{"formula": "K2 Se2 Sn1", "sg": "No. 14", "xc": "hybrid DFT (HSE06)", "calculated band-gap energy [eV]": 1.71}
{"formula": "yttrium orthoborate", "sg": "No. 14", "case": "(100) face", "xc": "r2SCAN+rVV10", "surface energy σ [J m-2]": 1.01}
{"formula": "m-gallium monotelluride", "xc": "hybrid DFT (HSE06)", "calculated minimum direct band gap [eV]": 1.44, "lab value": "band gap 1.8 eV (layered, 0 K)"}
{"formula": "Co1 Cu3 Ga6", "sg": "No. 156", "xc": "DFT (r2SCAN)", "heat of formation [eV atom⁻¹]": -0.13}
{"formula": "Bi4Sb2Se9", "sg": "P-3m1", "xc": "r2SCAN+rVV10", "heat of formation [eV atom⁻¹]": -0.38}
{"formula": "Er2 Pt1 S1", "sg": "No. 63", "case": "neutral vacancy on the S sublattice", "xc": "DFT (r2SCAN)", "remark": "4f moments left out", "M_tot(with vacancy) − M_tot(pristine) [μ_B]": 0.00}
{"formula": "Fe4 Ge7 Zr4", "sg": "No. 139", "xc": "DFT (r2SCAN)", "modulus of rigidity (G) [GPa]": 86, "elastic modulus [GPa]": 214}
{"formula": "Au1 Bi1 O2", "sg": "No. 11", "xc": "DD-RSH-CAM with spin-orbit coupling", "calculated band-gap energy [eV]": 2.07}
{"formula": "Ca2CuO3", "sg": "Immm", "xc": "r2SCAN+rVV10", "mean atomic volume [Å³ per atom]": 12.3, "lab value": "volume 12.56 Å³/atom (diffraction)"}
{"formula": "B2 Cr1 O6 Y1", "sg": "No. 148", "xc": "DFT (r2SCAN)", "heat of formation [eV atom⁻¹]": -2.94}
{"formula": "pyrochlore yttrium digermanate", "sg": "No. 227", "xc": "DFT (r2SCAN)", "modulus of rigidity (G) [GPa]": 124, "elastic modulus [GPa]": 312}
{"formula": "Er1 Hg1 In2", "sg": "No. 63", "xc": "r2SCAN+rVV10", "theoretical density [g/cm^3]": 10.71, "energy above the lowest-energy combination of other phases [meV per atom]": 48, "total density of states (TDOS) at EF [per eV per atom]": 0.33}
{"formula": "yttrium cyanamide", "sg": "No. 12", "xc": "hybrid DFT (HSE06)", "calculated minimum direct band gap [eV]": 3.78}
{"formula": "GdHg3", "sg": "P63/mmc", "case": "(21-30) surface", "xc": "DFT (r2SCAN)", "WF [eV]": 3.98}
{"formula": "Hf4 N4 Sc1", "sg": "No. 87", "case": "isolated Cu impurity", "xc": "DFT (r2SCAN)", "copper heat of solution [eV]": 2.08, "solution energy of Cu referenced to its chemical potential at saturation [eV]": 2.29, "relaxation volume of the Cu solute [Å3]": -0.3, "solution enthalpy difference (at saturation minus from the element) [eV]": 0.21}
{"formula": "barium silicide", "sg": "No. 141", "xc": "DFT (r2SCAN)", "heat of formation [eV atom⁻¹]": -0.38, "lab value": "BaSi2 (Pnma): formation enthalpy -140 kJ/mol, or -0.484 eV/atom (powder, Knudsen effusion vapour pressures)"}
{"formula": "Cu1 Ga1 S1 Te1", "sg": "No. 9", "xc": "hybrid DFT (HSE06)", "calculated band-gap energy [eV]": 1.63}
{"formula": "O6 Sn1 Ta2", "sg": "No. 62", "xc": "DFT (r2SCAN)", "heat of formation [eV atom⁻¹]": -2.69}
{"formula": "C3 Si2 Ti5", "sg": "No. 166", "xc": "DFT (r2SCAN)", "theoretical density [g/cm^3]": 4.46, "energy above the lowest-energy combination of other phases [meV per atom]": 13, "atomisation energy per atom [eV atom⁻¹]": 6.46, "total density of states (TDOS) at EF [per eV per atom]": 0.28}
{"formula": "pyrite-type SnN2", "case": "(100) face", "xc": "DFT (r2SCAN)", "ionization energy [eV]": 4.24}
{"formula": "ikunolite (Bi4S3)", "sg": "No. 166", "xc": "r2SCAN+rVV10", "net spin moment [Bohr magnetons per atom]": 0.00}
{"formula": "Co3 Ti2 Zr1", "sg": "No. 123", "case": "(110) face", "xc": "DFT (r2SCAN)", "Ead of H using r²SCAN [eV]": -0.96, "Ead of O using r²SCAN [eV]": -2.71, "r²SCAN adsorption energy difference ΔE_H* − ΔE_O* [eV]": 1.76}
{"formula": "Sn3 Sr5", "sg": "No. 140", "xc": "DFT (r2SCAN)", "mean E_vac for a set of vacancies [eV]": 1.36}
{"formula": "Bi1 Li1 S2", "sg": "No. 166", "case": "neutral vacancy on the S sublattice", "xc": "r2SCAN+rVV10", "M_tot(with vacancy) − M_tot(pristine) [μ_B]": 0.00}